Simulation summary

Formula  Space group  Case  Method  Lattice parameter a [Å]  b-axis length [Å]  Unit-cell edge length c [Å]  ρ [g/cm^3]  Mean NN distance [Å]  Shortest Ge nearest-neighbour distance [Å]  measured
GeBr4  P21/c  +1.5% biaxial strain in the (001) plane  r2SCAN+D3(BJ)  10.28  6.845  10.18  3.724  2.282  2.280  GeBr4 (P21/c): a = 10.183, b = 6.779, c = 10.292 Å (single crystal, 93 K, single-crystal X-ray diffraction, on the paper's own axes)